First-principles data

crystal; space group; system; method; cell volume per atom [Å³/atom]; observed
AuCoNbY; Amm2; at a pressure of 12 GPa; MACE-MPA-0 (machine-learned potential); 17.3; -
Al2PSb; R3m; at 2 GPa; PET-OMat-S (machine-learned potential); 24.5; -
PdNi₅Ge₂Si; Amm2; at a pressure of 3 GPa; PET-OMat-S (machine-learned potential); 12.2; -
HgPt₂Te₃; P-3m1; -; DFT (PBEsol); 24.2; -
Nb₂Ta₂HfN₅; I4mm; -; DFT (PBEsol); 10.7; -
iron vanadate; Cmmm; -; DFT (PBEsol); 9.1; FeVO4 (Cmcm): volume 11.86 Å³/atom (diffraction)
CeFeCoGe2; I-4m2; -; SevenNet-l3i5 (machine-learned potential); 16.4; -
In₃GaZn₂O₈; R-3m; under biaxial strain of -1.2% in the (0001) plane; r2SCAN meta-GGA; 12.0; -
Heusler AlPd₂Mn; -; -; DFT-LDA; 13.7; -
Ga₄P₂AsSb; Pmm2; under biaxial strain of +2% in the (100) plane; SevenNet-0+D3(BJ) (machine-learned potential); 22.9; -
TiHfSr₂O₆; Pmm2; -; MACE-MPA-0 (machine-learned potential); 13.4; -
AlCu₂Ag; P3m1; at a pressure of 7.5 GPa; EAM (force field); 13.6; -
Cs2CdPbI6; Fm-3m; -; PBEsol+D3; 43.6; -
InGa3As4; P-43m; -; PBEsol+D3; 24.0; -
Hf₃ZrSi₈; Amm2; -; DFT (PBEsol); 16.1; -
TaAgK₂S₄; Fddd; -; r2SCAN meta-GGA; 28.1; volume 27.69 Å³/atom (diffraction)
D03 GaFe₃; -; -; PET-OMat-S (machine-learned potential); 11.9; GaFe3 (Pm-3m): volume 12.67 Å³/atom (diffraction)
HfNb2TiO8; Pm; +1.2% uniaxial strain along [100]; SevenNet-0 (machine-learned potential); 12.1; -
lead metagermanate; Pm-3m; -; DFT (PBEsol); 11.3; PbGeO3 (R-3): volume 17.08 Å³/atom (293 K, diffraction)
Pd₂GeSi; Pmn2₁; -; PW91; 16.0; -
platinum disulfide; Pa-3; -; GFN1-xTB (tight binding); 17.8; PtS2 (P-3m1): volume 18.26 Å³/atom (diffraction)
SnTi₂Sr₃O₉; P4/mmm; -1.6% axial strain in the [001] direction; MACE-MPA-0 (machine-learned potential); 12.7; -
Sn₂CdAs₂; R-3m; -; r2SCAN meta-GGA; 24.7; -
Ni₃CoSi₈; P4/mmm; -; DFT (PBEsol); 12.9; -